Computed values

| Formula | Symmetry | System | Functional | Remark | Calculated energy band gap [eV] | lab value |
|---|---|---|---|---|---|---|
| C1 Sn1 | P63mc | - | MS2 | - | 0.8 | - |
| C3 Si2 Sn1 | I-4m2 | - | HSE06@PBE | - | 1.9 | - |
| Cd1 H8 Mg2 Sr1 | P-3m1 | - | HSE03 | - | 2.5 | - |
| LaSnAlTiO6 | F-43m | - | HSE | - | 3.1 | - |
| Ni3 O6 S1 | R3 | -0.75% (0001) biaxial strain | HSE | not the ground state; doubtful: the step to a band edge, which was taken from another method's bands, may not hold here | 2.9 | - |
| cotunnite (PbCl2) | - | ε_[100] = -0.8%, uniaxial | r²SCAN | - | 4.3 | unstrained PbCl2 (orthorhombic, Pnma): band gap 4.86 eV (5 K, from n=1 and n=2 excitons, assumed hydrogenic, exciton series) |
| zinc-blende AlP | F-43m | ε_[001] = -1.5%, uniaxial | GW (G0W0@PBE) | - | 2.2 | unstrained AlP (F-43m): band gap 2.49 eV (300 K, indirect) |
| tetragonal BaTiO3 | P4mm | - | rSCAN | - | 2.2 | band gap 3.2 eV (tetragonal) |
| O9 Pb3 Sn1 Ti2 | Pm | - | PBE+U | - | 2.5 | - |
| K1 Na1 Se1 | P4/nmm | - | GGA-PBEsol | - | 2.0 | - |
| Co2 S6 Ta9 | P-62m | +1.5% (0001) biaxial strain | RPBE | - | 0.0 | - |
| O1 Sn1 | Pmn21 | -1.2% (010) biaxial strain | HSE06@PBE | - | 2.2 | unstrained O1 Sn1 (P4/nmm): band gap 0.7 eV (indirect, approximate) |
| Nb2 P3 Ta1 | I4/mmm | under an applied pressure of 8 GPa | LAK | - | 0.0 | - |
| Fe1 H6 Mg1 Pb1 | F-43m | under an applied pressure of 12 GPa | r²SCAN | - | 0.8 | - |
| As1 Cl1 Mg2 | R3m | +3% (0001) biaxial strain | DFT-LDA | - | 0.0 | - |
| Ge1 N8 Si5 | Pm | uniaxial [010] strain of +2%, laterally clamped | GGA-PBE | - | 3.6 | - |
| Co3 Ge1 Pd3 Si2 | P-6 | spin polarisation off | GGA-PBE | - | 0.0 | - |
| Cu1 Ti2 W3 | C2 | under an applied pressure of 3 GPa | GGA-PBEsol | - | 0.0 | - |
| Nb2O5 | Cmmm | +1.6% uniaxial strain along [100] | GGA-PBEsol | - | 1.5 | unstrained Nb2O5 (amorphous): band gap 3.4 eV |
| Al1 Ga3 Sb4 | P-43m | - | GGA-PBEsol | - | 0.3 | - |
| C1 F1 Na1 O3 Zn1 | P-6m2 | - | DFT-LDA | - | 2.1 | - |
| γ-TeO2 | - | ε_biax = +1.5% in the (001) plane, all other strains zero | PBE+D3 | - | 2.8 | unstrained TeO2 (amorphous): optical gap 3.44 eV |
| Pd1 Pt1 Se4 | P21/c | - | r²SCAN | - | 0.3 | - |
| GeBiSbTe4 | - | sheet, -1.5% uniaxial strain along a shortest lattice vector | HSE06@PBE | - | 0.7 | - |
| Bi4 Ge1 Te7 | P-3m1 | -1.5% (0001) biaxial strain | GGA-PBE | - | 0.5 | unstrained Bi4 Ge1 Te7 (P-3m1): band gap 0.22 eV (0 K) |
| Mg2 O6 Ti1 Zr1 | I4/m | - | WC | - | 2.5 | - |
| Al5 Co2 Mn1 Ni1 Pt1 | Pm | at the lattice parameters of Fe5Co2MnPtNi | r²SCAN | doubtful | 0.0 | - |
| Hf3 N8 Si3 | Pm | at the lattice parameters of Ge3Si3N8 | GGA-PBE | - | 1.3 | - |
| Bi1 Mg3 Sb1 | P3m1 | ε_biax = +1.6% in the (0001) plane, all other strains zero | GGA-PBEsol | - | 0.0 | - |
| Al1 Ga3 O6 | R3 | ε_[11-20] = +2.4%, uniaxial | DFT-LDA | - | 3.0 | Al0.5Ga1.5O3 (alloy, monoclinic beta, C2/m): band gap 5.15 eV (film, XPS energy loss onset) |
| Cd1 O4 Sc2 | I-4 | under an applied pressure of 4 GPa | GGA-PBE | - | 3.0 | - |
| O1 Zn1 | F-43m | -1.5% (111) biaxial strain | HSE | - | 2.3 | unstrained O1 Zn1 (zinc blende, F-43m): band gap 3.27 eV |